crystal & space group & lab value & theory & remark & result \\
\hline
CsSmCdSe$_3$ & Cmcm, #63 & a = 4.3, b = 15.779, c = 11.201 Å (153 K, diffraction, on the paper's own axes) & r2SCAN meta-GGA & - & cell parameter a 4.340 angstrom; lattice constant b 16.106 angstrom; lattice parameter c 11.320 angstrom \\
Ru$_2$CeSi$_2$ & I4/mmm & a = 4.185, c = 9.794 Å (diffraction) & SCAN & - & cell parameter a 4.180 angstrom; lattice parameter c 9.630 angstrom \\
double perovskite strontium yttrium tantalate & - & - & r²SCANh & - & cell parameter a 5.797 angstrom; lattice constant b 5.871 angstrom; lattice parameter c 10.052 angstrom; ∠(a, c) 125.04 deg \\
PdGa & P213 & a = 4.89 Å (powder X-ray diffraction) & AM05 & - & cell parameter a 4.873 angstrom \\
CsAg5Te3 & P42/mnm & a = 14.672, c = 4.601 Å (diffraction) & BLYP & it relaxed far from the starting structure & cell parameter a 15.548 angstrom; lattice parameter c 4.921 angstrom \\
B$_4$C (boron carbide) & Cm, #8 & - & r²SCAN-L & - & cell parameter a 8.762 angstrom; lattice constant b 5.599 angstrom; lattice parameter c 5.051 angstrom; ∠(a, c) 118.83 deg \\
Cs$_2$ZnGe$_3$Te$_8$ & P2$_1$2$_1$2$_1$, #19 & a = 8.134, b = 13.114, c = 18.826 Å (293 K, diffraction, on the paper's own axes) & B3LYP & it relaxed far from the starting structure & cell parameter a 8.369 angstrom; lattice constant b 15.443 angstrom; lattice parameter c 19.527 angstrom \\
CoPt$_3$ & Pm-3m, #221 & a = 3.831 Å (ordered Cu3Au type) & vdW-DF2 & - & cell parameter a 4.022 angstrom \\